Computed values

| compound | symmetry | case | lab value | functional | result |
|---|---|---|---|---|---|
| tetragonal ordered ZnS₀.₅Se₀.₅ | P-4m2, #115 | - | - | PBE | lattice parameter a 3.954 Å; c 5.588 Å; density ρ 4.596 g/cm^3; average nearest-neighbor distance 2.400 Å; average distance d_avg from Se to the 4 nearest atoms 2.464 Å |
| SiSe2 | Ibam | - | a = 5.76, b = 6.03, c = 9.76 Å (diffraction, on the paper's own axes), density 3.65 g/cm³ | PBE+D3(BJ) | lattice parameter a 5.849 Å; b-axis length 9.427 Å; c 5.840 Å; density ρ 3.837 g/cm^3; average nearest-neighbor distance 2.298 Å; average distance d_avg from Se to the 2 nearest atoms 2.298 Å |
| orthorhombic ordered Ti₀.₅Hf₀.₅S₂ | Cmmm, #65 | - | - | PBEsol | lattice parameter a 8.344 Å; b-axis length 8.416 Å; c 3.502 Å; density ρ 4.788 g/cm^3; average nearest-neighbor distance 2.421 Å; average distance d_avg from Hf to the 6 nearest atoms 2.499 Å |
| Bi₂S₃ | - | 2D sheet, bilayer, 0° twist, S atop Bi | - | PBE+D3(BJ) | lattice parameter a 4.003 Å; average nearest-neighbor distance 2.775 Å; z_max − z_min of the atomic positions 15.97 Å; vertical separation of the two layer centers 9.352 Å |
| InS | - | 2D sheet, parallel-stacked bilayer, S on top of S | - | PBE+D3(BJ) | lattice parameter a 3.868 Å; average nearest-neighbor distance 2.534 Å; z_max − z_min of the atomic positions 13.99 Å; vertical separation of the two layer centers 8.799 Å |
| SnSSe | - | 2D sheet | - | r2SCAN+D3(BJ) | lattice parameter a 3.739 Å; average nearest-neighbor distance 2.627 Å; z_max − z_min of the atomic positions 3.042 Å |
| orthorhombic Ir₂Pd₃ | Immm, #71 | - | - | PBEsol | lattice parameter a 2.720 Å; b-axis length 3.872 Å; c 13.56 Å; density ρ 16.37 g/cm^3; average nearest-neighbor distance 2.679 Å; average distance d_avg from Pd to the 12 nearest atoms 2.726 Å |
| orthorhombic CrNF | Cmmm, #65 | - | - | PBEsol | lattice parameter a 6.235 Å; b-axis length 6.936 Å; c 2.850 Å; density ρ 4.581 g/cm^3; average nearest-neighbor distance 1.904 Å; average distance d_avg from Cr to the 6 nearest atoms 1.952 Å |
| rock-salt CsCl | - | - | a = 7.02 Å (halite type, high-temperature phase), density 3.23 g/cm³ (halite type, high-temperature phase) | PBEsol | lattice parameter a 6.900 Å; density ρ 3.404 g/cm^3; average nearest-neighbor distance 3.450 Å; average distance d_avg from Cl to the 6 nearest atoms 3.450 Å |
| PtSe2 | - | sheet, two layers, turned 180°, Se over a deeper Se | - | PBE+D3(BJ) | lattice parameter a 3.716 Å; average nearest-neighbor distance 2.518 Å; z_max − z_min of the atomic positions 7.930 Å; vertical separation of the two layer centers 5.288 Å |
| SnS₂ | - | 2D sheet, bilayer, one layer rotated by 180°, S directly above S | - | PBE+D3(BJ) | lattice parameter a 3.659 Å; average nearest-neighbor distance 2.582 Å; z_max − z_min of the atomic positions 9.581 Å; vertical separation of the two layer centers 6.611 Å |
| YInCl₂ | - | 2D sheet, bilayer, one layer rotated by 180°, Cl directly above Cl | - | PBE+D3(BJ) | lattice parameter a 3.608 Å; average nearest-neighbor distance 2.744 Å; z_max − z_min of the atomic positions 15.60 Å; vertical separation of the two layer centers 9.554 Å |